Computed values

## RbWB3O8 (space group P1)
r2SCAN meta-GGA results
atomic volume: 15.1 Å³/atom

## ordered Zr0.5Ti1.5SnC (space group #156)
r2SCAN meta-GGA results
atomic volume: 15.7 Å³/atom

## LaCu2Si2 (space group #139)
r2SCAN meta-GGA results
atomic volume: 17.0 Å³/atom

## NaPd2In (space group #139)
DFT-LDA results
atomic volume: 16.1 Å³/atom

## Ni4MnO5 (space group #166)
r2SCAN+U results
atomic volume: 9.5 Å³/atom

## YCl (yttrium monochloride) (space group #166)
r2SCAN+rVV10 results
atomic volume: 27.6 Å³/atom

## Zn6Ge3Se5S7 (space group #1)
r2SCAN meta-GGA results
atomic volume: 22.2 Å³/atom

## beta-PbO (space group Pbcm)
DFT (PBEsol) results
atomic volume: 19.4 Å³/atom
experimental value: volume = 19.08 Å³/atom (diffraction)

## tetragonal diplatinum silicide
r2SCAN meta-GGA results
atomic volume: 15.5 Å³/atom
experimental value: volume = 15.49 Å³/atom (diffraction)

## TaPt3 (space group #51)
r2SCAN meta-GGA results
atomic volume: 15.6 Å³/atom
experimental value: TaPt3 (Pmmn): volume = 15.39 Å³/atom (diffraction)

## Ge2ClF3 (space group #164)
r2SCAN+rVV10 results
atomic volume: 17.4 Å³/atom

## KAgPb3 (space group #107)
DFT-LDA results
atomic volume: 29.8 Å³/atom

## Na2Ca3I8 (space group #166)
r2SCAN meta-GGA results
atomic volume: 41.9 Å³/atom

## Cs2OsONI5 (space group #107)
r2SCAN+rVV10 results
atomic volume: 36.4 Å³/atom

## ScOF (scandium oxyfluoride) (space group #109)
r2SCAN meta-GGA results
atomic volume: 13.9 Å³/atom
experimental value: ScOF (P21/c): volume = 11.46 Å³/atom (diffraction)

## Pb2HgS2I2 (space group #12)
r2SCAN+rVV10 results
atomic volume: 31.9 Å³/atom

## ScSeI (space group #59)
r2SCAN+D4 results
atomic volume: 31.4 Å³/atom

## NbC2O4 (space group #8)
r2SCAN+rVV10 results
atomic volume: 14.6 Å³/atom

## NaCN (space group Imm2)
r2SCAN+rVV10 results
atomic volume: 15.5 Å³/atom

## SnF2 (stannous fluoride) (space group #113)
r2SCAN meta-GGA results
atomic volume: 22.2 Å³/atom
experimental value: SnF2 (P212121): volume = 18.11 Å³/atom (diffraction)

## Rb3ReNCl5 (space group #1)
rev-vdW-DF2 results
atomic volume: 28.1 Å³/atom

## β-lead tellurite
r2SCAN meta-GGA results
atomic volume: 17.2 Å³/atom
experimental value: PbTeO3 (C2/c): volume = 17.79 Å³/atom (diffraction)

## Pa2CN (space group #123)
r2SCAN meta-GGA results
atomic volume: 15.8 Å³/atom

## LiMgPtAs (space group F-43m)
r2SCAN meta-GGA results
atomic volume: 15.2 Å³/atom